Compound  Space group  Method  Remark  Theoretical VBM–CBM gap [eV]  measured
cubic NbAgO3  -  DD-r²SCANH with spin-orbit coupling  -  2.93  NbAgO3 (phase not stated): band gap = 2.86 eV
perovskite InLaO3  -  HSE06  -  4.31  -
YCuOSe  P4/nmm  DD-r²SCANH with spin-orbit coupling  -  2.64  optical gap = 2.58 eV (polycrystal, bulk)
Ta2PrCsO7  P4/mmm  HSE06  4f levels left out  3.69  -
tetradymite (Bi2Te2S)  -  r²SCAN+D4  -  0.68  band gap = 0.22 eV (polycrystal, from the Seebeck coefficient against temperature)
α-ScO2H  -  HSE06  -  6.54  -
zinc-blende GaAs  F-43m  HSE06  -  1.36  band gap = 1.42 eV (sphalerite, 298 K)
Bi4MgTe7  P-3m1  HSE06  -  0.98  -
ScAgBa2O4  P4/mmm  r²SCAN  -  2.32  -
TaLuO4  P2/c  HSE06  -  6.03  -
Ag3NdTe3  R-3  HSE06  4f levels left out  1.72  -
CoMgO2  P4/mmm  r²SCAN+U  -  3.00  -
MnIrO4  I41md  r²SCAN+rVV10  -  0.11  -
Ca3Ru2O9  P-1  HSE06  -  1.72  -
Er2SiBr2  P-3m1  HSE06+D3  4f levels left out  0.19  -
POBr3  Pnma  HSE06+D3  -  4.54  -